{"compound": "MoRu2Be20", "space_group": "Fd-3m", "method": "r2SCAN", "incompressibility [GPa]": 145}
{"compound": "InO(OH)", "space_group": "Pmn21", "method": "PBE", "incompressibility [GPa]": 114}
{"compound": "RuO2", "space_group": "P42/mnm", "method": "PBE", "incompressibility [GPa]": 256, "measured": "bulk modulus 270 GPa (rutile, isothermal)"}
{"compound": "AgTaS3", "space_group": "Cmcm", "method": "r2SCAN", "incompressibility [GPa]": 93}
{"compound": "α-Sb2Te3", "method": "r²SCAN+rVV10", "incompressibility [GPa]": 31, "measured": "bulk modulus 36.1 GPa (alpha, rhombohedral, powder, equation of state from earlier experiments)"}
{"compound": "TaCo", "space_group": "Pm-3m", "method": "r2SCAN", "incompressibility [GPa]": 221}
{"compound": "NaMnO2", "space_group": "Pmmn", "method": "r²SCAN+U", "incompressibility [GPa]": 104}
{"compound": "H2TeO4", "space_group": "P21/c", "method": "r²SCAN+rVV10", "incompressibility [GPa]": 55}